Simulation summary

- (11-20) trigonal Ni2CoMo2Si4 surface (P-3m1), 5.6 Å thick: HSEsol computed band gap 0.00 eV
- CoTeI (P21/m), sheet, 1 layer: HSE06 computed band gap 1.46 eV
- triclinic AlTiBrCl5 (P1): r2SCAN (remark: doubtful) computed band gap 0.52 eV
- Pd7In, (100) film, about 8 Å thick, with Al for the outermost In: HISS computed band gap 0.00 eV
- AuAg2Sn4 (C2/m): PBEsol computed band gap 0.00 eV
- Hf2PtGa2 (C2/m), (001) surface, 8.6 Å film: HSE06 computed band gap 0.00 eV
- monoclinic Al2SrO4 (C2): GAM computed band gap 4.05 eV [experiment: Al2SrO4 (P21): band gap = 6.5 eV]
- Y2Ni6B (Fm-3m), (111) surface, 8.9 Å film: r2SCAN computed band gap 0.00 eV
- cubic AuIn3Ag12 (Im-3m): PBEsol computed band gap 0.00 eV
- UB12 (Fm-3m), (001) surface, 7.4 Å film: r²SCAN+rVV10 computed band gap 0.00 eV [experiment: bulk UB12 (cubic UB12 type, Fm-3m): band gap = 0 eV (a metal, no gap)]
- monoclinic NiPdTaTe3 (P2_1/m), sheet, 2 layers thick: HSE06+D3(BJ) computed band gap 0.00 eV
- Cu5Ge (Cmmm): r²SCAN-L computed band gap 0.00 eV
- V2GeO6 (C2/m): HSE06 (remark: doubtful) computed band gap 1.07 eV
- trigonal AlNi4Hf2Mg (P-3m1): HSEsol computed band gap 0.00 eV
- (11-20) trigonal Pb2MgS2Se surface (P3m1), 4.1 Å thick: HSE03 computed band gap 2.92 eV
- (110) tetragonal Y3Mg2Ca surface (P4/mmm), 5.3 Å thick: HSE06 computed band gap 0.00 eV
- Co2Ru4Ge2Si (Amm2): optPBE-vdW computed band gap 0.00 eV
- Al5Ni2, (001) film, around 10 Å in thickness: HSE06 computed band gap 0.00 eV
- cubic GaAuZr (F-43m): HSE06 computed band gap 0.91 eV
- (101) tetragonal PdGd2BaO5 surface (P4/mbm), 8.7 Å thick: r2SCAN computed band gap 1.04 eV
- monoclinic InAl2Cu3Se6 (C2): HSE06+D3(BJ) computed band gap 1.48 eV
- TaRh6Pt5 (Cmmm), (010) surface, 5.8 Å film: HSE06 computed band gap 0.00 eV
- rhombohedral PtMn3S8 (R-3m), sheet, layer count 1: r²SCAN+rVV10 computed band gap 0.81 eV
- rhombohedral Rh2CoSe3S (R-3m): HSE06 computed band gap 0.00 eV
- MoN2 (P-6m2), (11-20) surface, 5.8 Å film: HSE06 computed band gap 0.00 eV
- monoclinic HgSb2Se2Cl2 (C2/m): LDA computed band gap 0.62 eV
- (100) tetragonal ordered ZnS0.8Te0.2 surface (I-4), 13.0 Å thick: HSE06 computed band gap 2.56 eV
- (010) orthorhombic Ga3NP2 surface (Imm2), 21.9 Å thick: LDA computed band gap 0.20 eV
- (110) tetragonal RuMo8 surface (I4/mmm), 13.2 Å thick: HSE06 computed band gap 0.00 eV
- BiSbTe2O7 (C2): MVS computed band gap 3.25 eV
- (100) tetragonal MnPdSrGe2 surface (I-4m2), 4.3 Å thick: HSE06 computed band gap 0.00 eV
- (100) tetragonal NbHfAlO6 surface (P4_2nm), 4.7 Å thick: HISS+SOC computed band gap 5.69 eV